Computed values

Measurements on unstrained AlAs (zinc blende, F-43m) find a highest zone-centre phonon of 363 cm⁻¹ (Raman). At the GFN1-xTB (tight binding) level, NiAs-type AlAs (space group P63/mmc) (+2% uniaxial strain along [0001], other dimensions held) (remark: doubtful: it relaxed to a cell whose proportions differ from the given one's by over 8%; without LO-TO splitting) shows a highest zone-center phonon frequency of 270 cm⁻¹.
According to GGA-PBEsol, gallium tantalate (space group Cmmm, No. 65) (remark: without LO-TO splitting) has a highest zone-center phonon frequency of 819 cm⁻¹.
At the optPBE-vdW level, GaCl2I (space group C2/m, No. 12) (remark: without LO-TO splitting) shows a highest zone-center phonon frequency of 386 cm⁻¹.
According to MACE-MPA-0+D3(BJ) (machine-learned potential), BaVZnF6 (space group P312, No. 149) (remark: without LO-TO splitting) has a highest zone-center phonon frequency of 419 cm⁻¹.